| formula | symmetry | case | theory | result | observed |
|---|---|---|---|---|---|
| CsRu(CN)3 | No. 225 | - | r2SCAN+rVV10 | incompressibility 92 GPa | - |
| CdZn2O3 | No. 9 | - | r2SCAN | G-modulus 30 GPa; Young's modulus E 84 GPa | - |
| Ba7Ru8O24 | No. 221 | (210) surface plane | r2SCAN | surface energy per unit area 1.18 J/m2 | - |
| AgCuGa2O4 | No. 187 | - | r2SCAN | lattice thermal conductivity along the a axis at 300 K from the Boltzmann transport equation with r2SCAN 19.74 W/m-K; b-axis κ_l at T = 300 K obtained by solving the BTE with the r²SCAN functional 19.74 W/m-K; c-axis lattice thermal conductivity at 300 K from the Boltzmann transport equation with r2SCAN 27.91 W/m-K; Λ_50 at 300 K (phonon BTE, r2SCAN) 66.8 nm; average LTC at 300 K excluding isotope scattering, from r2SCAN Boltzmann transport calculations 22.90 W/m-K; Γ_4ph/Γ_total of heat-carrying phonons at 300 K (r2SCAN, BTE) 9.2 % | - |
| AgNbO3 | R3c | - | a fit to the RPA's screening (on r2SCAN's bands) | inverse screening length μ 1.46 Å⁻¹ | - |
| FeVO4 | No. 12 | - | r2SCAN+U | calculated minimum direct band gap 2.05 eV | FeVO4 (P-1): optical gap 2.1 eV |
| WOsGe | No. 216 | - | HSE06 | calculated E_g 0.17 eV | - |
| Mn2Co4AlSn | R-3m | - | r2SCAN | atomic volume 12.3 Å^3/atom | - |
| TiTa4Ge3 | No. 140 | - | r2SCAN | incompressibility 203 GPa | - |
| Cu6WO12 | No. 148 | (0001) surface plane | r2SCAN | electron work function 7.20 eV | - |
| Mg2SeS | No. 166 | - | r2SCAN+rVV10 | G-modulus 46 GPa; Young's modulus E 114 GPa | - |
| Hf8Tl3PbC4 | No. 25 | - | r2SCAN | ρ 13.40 g/cm^3; energy relative to competing phases -11 meV per atom; cohesive energy 6.39 eV atom⁻¹; DOS at the Fermi level 0.20 per eV per atom | - |
| HfGe | No. 63 | - | r2SCAN | current spin polarization (I_maj − I_min)/(I_maj + I_min) 0.00 %; ħω_p (minimum over directions) 3.39 eV; maximum plasma frequency over all directions 4.07 eV; bulk resistivity times mean free path, ρ_0λ 21.3 10⁻¹⁶ Ω m²; ρ_0λ along the optimal transport axis 19.1 10⁻¹⁶ Ω m²; resistivity × electron MFP, worst axis 27.0 10⁻¹⁶ Ω m² | - |
| MgC2 | No. 136 | - | r2SCAN | ρ 2.10 g/cm^3; energy relative to competing phases 310 meV per atom; cohesive energy 5.34 eV atom⁻¹ | density 2.07 g/cm³ (tetragonal) |
| BiSbSe3S | No. 8 | temperature: 300 | Boltzmann equation in r2SCAN+rVV10 | orientation-averaged phonon thermal conductivity at 300 K from r²SCAN Boltzmann transport calculations 1.17 W/m-K; worst-direction phonon thermal conductivity k_ph at 300 K (Boltzmann transport, r2SCAN) 0.35 W/m-K; ratio of κ_L in the most conductive direction to that in the least conductive at 300 K (Boltzmann transport, r²SCAN) 6.58; ⟨Γ/ω⟩ (phonon BTE, r2SCAN, 300 K) 4.63 %; r2SCAN BTE coherent share of κ_lat at 300 K 13.92 % | - |
| LiMgGa | No. 62 | - | r2SCAN | energy width of the hyperbolic regime 0.00 eV; chroma √(a*² + b*²) 4; lightness in CIE L*a*b* colour space 86; a* value -2; color coordinate b* -3; smallest principal plasma frequency ħω_p 3.05 eV | - |
| Cs2AlOHF5 | No. 12 | - | HSE06 | calculated E_g 6.14 eV | - |
| Nd2Ti2O7 | No. 4 | - | r2SCAN | atomic volume 12.4 Å^3/atom | volume 12.26 Å³/atom (293 K, diffraction) |
| MnFeNi2B3 | No. 62 | - | r2SCAN | magnetic moment per atom 0.65 μ_B/atom | - |
| HfZrN2 | No. 166 | - | r2SCAN | ΔE_f -1.92 eV atom⁻¹ | - |
| Sc3TiTa2 | No. 99 | - | r2SCAN | maximum atomic magnetic moment μ_max 0.57 μB; J_s 0.00 T; abs((N_↑ − N_↓)/(N_↑ + N_↓)) at E_F 0.00 %; min(E_non-FM) − E_FM -12 meV per magnetic atom | - |
| GdTa3O6 | No. 182 | - | r2SCAN | incompressibility 177 GPa | - |
| BiSb3Te6 | R-3m | - | optB86b-vdW | ρ 6.72 g/cm^3; energy relative to competing phases -3 meV per atom; DOS at the Fermi level 0.00 per eV per atom | - |
| TiSnO3 | No. 160 | - | HSE06 | magnetic moment per atom 0.00 μ_B/atom | - |